Calculated properties

Crystal  Symmetry  System  Theory  Volume per atom [Å³ per atom]  expt.
AgPb2(PO4)2  #2  -  r²SCAN  15.5  -
HfMoSb4  Cm  -  r²SCAN  23.1  -
SmPd5Ge  #123  -  PBE  17.5  -
NbN2  P21/c  -  r²SCAN  9.6  -
P2O5  Fdd2  -  PBE  13.7  volume = 12.45 Å³/atom (diffraction)
Ta2Be2B2H  P-6m2  -  r²SCAN  8.8  -
dithallium oxide (Tl2O)  #166  -  r2SCAN+rVV10  22.6  -
Ra2AcAgCu2O7  Pmmm  -  r²SCAN  15.2  -
NaSb  #14  -  PBE  30.5  volume = 29.80 Å³/atom (diffraction)
CuFeGaO4  #15  -  r²SCAN  10.4  -
RbCa2BrF4  #99  -  r2SCAN+rVV10  18.6  -
BaLa2Cr2TiO9  #65  -  r2SCAN+U  12.0  -
Li2Mn3CuP3  Imm2  -  r²SCAN  15.6  -
Ba2MnO3  #20  -  r2SCANh  17.5  Ba2MnO3 (Cc): volume = 17.88 Å³/atom (diffraction)
ordered Hf0.5Ti0.5O2  #65  -  r2SCANh  11.4  -
Sc3Zr2Ru2Al3  P4/mmm  no spin  r²SCAN  18.3  -